DFT-PBEsol gives orthorhombic ordered SnZr0.5Ti0.5O3 (Pmm2) (remark: without LO-TO splitting) a top zone-centre optical mode of 753 cm-1.

WC gives rhombohedral CdMnS2 (R3m) (remark: not the ground state; doubtful: it includes the strain energy of another functional's geometry) a relative energy vs. the Cm polymorph of 13.23 meV/atom.

DFT-PBEsol gives trigonal TaNbCN (P3m1) (-2.4% biaxial strain in the (0001) plane) a (0001) out-of-plane strain of 1.347 %.

PET-OMat-S+D3(BJ) (machine-learned potential) gives tetragonal hafnium diselenide (HfSe2) (P4_2/nmc) (at 1.5 GPa) a volume per atom of 22.9 A^3/atom.

PET-OMat-S (machine-learned potential) gives monoclinic Fe4Ni (C2/m) (remark: without LO-TO splitting) a top zone-centre optical mode of 296 cm-1.

Tersoff (force field) gives lonsdaleite germanium (at 4.5 GPa) a volume per atom of 21.5 A^3/atom. As measured, Ge (Fd-3m) at ambient pressure has a volume of 22.63 Å³/atom (diffraction).

SevenNet-l3i5 (machine-learned potential) gives tetragonal Co3Pt2Cu3 (P4mm) (-3% biaxial strain in the (001) plane) a strain energy of 16.37 meV/atom and an average in-plane stress (tensile positive) of -7.180 GPa.

DFT-r2SCAN gives fcc palladium a volume per atom of 15.0 A^3/atom. Experiment gives Pd (Fm-3m) a volume of 14.75 Å³/atom (diffraction).

HSE06@PBE predicts that orthorhombic MgGaAlO4 (Imma) (-1.5% biaxial strain in the (001) plane) has a calculated Eg of 5.86 eV.

PET-OMat-S (machine-learned potential) gives orthorhombic MnNiZn2Te4 (Pmm2) (+2% biaxial strain in the (001) plane, other dimensions held) a strain energy of 6.330 meV/atom and an average in-plane stress (tensile positive) of 1.724 GPa.

PBE+D4 gives buetschliite (K2CaC2O6) (-3% biaxial strain in the (0001) plane) a reciprocal of the direction-averaged inverse hole effective mass of 2.083 mₑ.

DFT-PBEsol gives trigonal Cd2ZnSeTe2 (P3m1) (+0.75% biaxial strain in the (0001) plane) a calculated Eg^dir of 0.369 eV.

DFT-r2SCAN gives tetragonal ScBa2NbO6 (P4/mmm) (+3% biaxial strain in the (001) plane) a calculated Eg^dir of 1.032 eV.

DFT-PBE predicts that cubic nickel dioxide (NiO2) (Fd-3m) (-3% biaxial strain in the (001) plane) has a volume per atom of 10.3 A^3/atom.

PET-MAD-S 1.6 (machine-learned potential) predicts that monoclinic ordered KTa0.5Nb0.5O3 (Pm) (remark: without LO-TO splitting) has a top zone-centre optical mode of 771 cm-1.

DFT-PBE gives trigonal CoAg2Al5 (P-3m1) (+1.6% uniaxial strain along [0001]) a N(E) within ~0.2 eV of EF of 0.433 states/eV per atom, a degree of spin polarisation around EF of -3.55 %, a maximum spin magnetic moment on a single atom of 0.674 μ_B, a strain energy of 1.645 meV/atom and a uniaxial stress σ (positive in tension) of 2.065 GPa.

DFT-PBEsol gives orthorhombic ScNbSi2 (Amm2) a volume per atom of 16.3 A^3/atom.

SevenNet-l3i5 (machine-learned potential) predicts that tetragonal MnCoNi6 (P4/mmm) (-1.5% uniaxial strain along [001]) has a volume per atom of 11.0 A^3/atom.

DFT-r2SCAN predicts that WTa5N6 (C2/m) (on the lattice of WMo5N6) has a N(E) within ~0.4 eV of EF of 0.277 states/eV per atom.

HSE06@PBE predicts that InGaAlN3 (Cm) (+1.5% biaxial strain in the (001) plane) has a calculated Eg^dir of 2.280 eV.

DFT-PBEsol predicts that RbLaSn2S6 (P4/mmm) has a volume per atom of 24.5 A^3/atom.

DFT-PBE predicts that monoclinic ordered In0.75Al0.25Sb (Pm) (+2% uniaxial strain along [100], other dimensions held) has a calculated Eg of 0.00 eV.

DFT-PBEsol gives tetragonal LuIn2Ga (P4/mmm) (-0.8% uniaxial strain along [100]) a N(E) within ~0.2 eV of EF of 0.402 states/eV per atom, an average electron speed at the Fermi level of 7.385 10⁵ m/s and a uniaxial stress σ (positive in tension) of -0.582 GPa.

PBE+D3(BJ) predicts that TiWS3Se (P3m1) has a lattice parameter along the a axis of 3.255 Å, a length of lattice vector c of 12.02 Å, a ρ of 6.127 g cm⁻³, a mean nearest-neighbour distance of 2.435 Å, a smallest first-neighbour distance of titanium of 2.411 Å and a longest center-to-vertex distance in the Ti coordination polyhedron of 2.417 Å.

DFT-r2SCAN gives rhombohedral MnSnCl6 (R3) a net spin moment of 0.62 Bohr magnetons per atom.

PET-OMat-S (machine-learned potential) gives tetragonal Ti2NiSi6 (I4/mmm) a heat of formation of -0.35 eV per atom.

PET-OMat-S (machine-learned potential) gives C14 HfFe2 (P6_3/mmc) a heat of formation of -0.30 eV per atom.

AM05 predicts that cubic STO (Pm-3m) (+1.5% biaxial strain in the (001) plane, other dimensions held) (remark: doubtful) has a reciprocal of the direction-averaged inverse hole effective mass of 1.183 mₑ.

SCAN gives WGeC2 (P3m1) (remark: doubtful: it includes the strain energy of another functional's geometry) a heat of formation of 0.64 eV per atom.

WC gives cubic cesium germanium triiodide (Pm-3m) a calculated Eg^dir of 0.348 eV. When CsGeI3 (R3m) is measured, the band gap is 1.63 eV.

DFT-HSE06 gives monoclinic ordered PbSe0.5Te0.5 (C2/m) (P2/m order with 50% unlike pairs) (remark: doubtful: it includes the strain energy of another functional's geometry) a total-energy difference E − E(ordered R-3m) of -0.014 meV/atom.

DFT-PBE gives tetragonal MnAlSn (P4/nmm) a net spin moment of 0.72 Bohr magnetons per atom.